Simulation summary

Within PBEsol, ilmenite CdTiO3 [R-3] (+2% biaxial strain in the (0001) plane) is found to have a static dielectric constant of 23.9. Experiment gives unstrained CdTiO3 (R-3) a static permittivity of 20 (powder, along c, infrared reflectance).

Within PBEsol, silver antimony sulfide [R3m, No. 160] (remark: doubtful) is found to have a static dielectric constant of 45.8.

GeSi2N4 [R3m] (-3% uniaxial strain along [0001]) was studied in PBE, where its static dielectric constant equals 13.4.

Al2AsP [P-4m2] (-1% uniaxial strain along [110]) was studied in PBE, where its static dielectric constant equals 10.9.

ordered Hf0.5Ti0.5O2 [F-43m, No. 216] was studied in PBE, where its static dielectric constant equals 5.0. Measurements on Hf0.5Ti0.5O2 (phase not stated) find a static permittivity of 34.6 (ceramic, furnace-cooled (low) form).

Within PBEsol, matlockite-type SrFCl [P4/nmm] (+1.2% biaxial strain in the (001) plane) is found to have a static dielectric constant of 9.1. As measured, unstrained SrFCl (P4/nmm) has a static permittivity of 7 (along c).

wurtzite gallium phosphide ((0001)-plane biaxial strain: +0.75%) was studied in PBEsol (remark: doubtful), where its static dielectric constant equals 12.4. In the lab, unstrained GaP (zincblende, F-43m) shows a static permittivity of 11.1 (300 K).

Within PBEsol, Mg4SSeTe2 [P-42m, No. 111] ((001)-plane biaxial strain: +1%) is found to have a static dielectric constant of 7.8.

cubic perovskite rubidium zinc fluoride (strained +1.5% in shear between [110] and [001]) was studied in PBEsol, where its static dielectric constant equals 8.1.

Within PBEsol, lithium hydride [Fm-3m, No. 225] (-0.8% axial strain in the [111] direction) is found to have a static dielectric constant of 13.9. In experiments on unstrained LiH (Fm-3m), the static permittivity is 13.2 (298 K, 6Li isotope).

Within PBE, Cu2ScGaO4 [P-3m1] is found to have a static dielectric constant of 12.3.

Ga2S2Te [I41md] (+2.4% biaxial strain in the (001) plane) was studied in PBEsol, where its static dielectric constant equals 9.5.

zinc-blende germanium carbide [F-43m, No. 216] was studied in PBEsol, where its static dielectric constant equals 11.0.

aluminum chloride [C2/m, No. 12] ((001)-plane biaxial strain: -1%) was studied in PBE+D3(BJ), where its static dielectric constant equals 5.5.

Within PBEsol, silver copper oxide (AgCu3O2) [R-3m, No. 166] (pressure: 16 GPa) (remark: doubtful) is found to have a static dielectric constant of 13.8.

ordered AlP0.4As0.6 [I-4m2, No. 119] (-2% axial strain in the [100] direction) was studied in PBEsol, where its static dielectric constant equals 11.1.

ordered Sn0.5Ge0.5Se2 [I-4, No. 82] ((001)-plane biaxial strain: -0.75%) was studied in PBE, where its static dielectric constant equals 10.9.

strontium chloride [Pnnm, No. 58] was studied in r2SCAN, where its static dielectric constant equals 6.8. As measured, SrCl2 (Fm-3m) has a static permittivity of 9.19 (298 K).

Within PBE, calcium fluoride [P4_2/mnm, No. 136] is found to have a static dielectric constant of 6.7. In the lab, CaF2 (Fm-3m) shows a static permittivity of 6.47.

PtS7SeSn3 [R3m, No. 160] (-0.5% axial strain in the [0001] direction) was studied in PBEsol (remark: doubtful), where its static dielectric constant equals 13.8.

Within PBE+D3(BJ), WMo3S8 [Cm] (+1.5% uniaxial strain along [001], other dimensions held) is found to have a static dielectric constant of 12.9.

ordered Mg0.5Zn0.5O [R-3m, No. 166] (-1% axial strain in the [0001] direction) was studied in PBEsol, where its static dielectric constant equals 15.8.

Within r2SCAN, Al4As4GaP [R3m, No. 160] is found to have a static dielectric constant of 10.6.

Within PBE, strontium titanium tin oxide (Sr2TiSnO6) [I4/m, No. 87] (constrained to the Sr2ZrSnO6 lattice) is found to have a static dielectric constant of 83.9.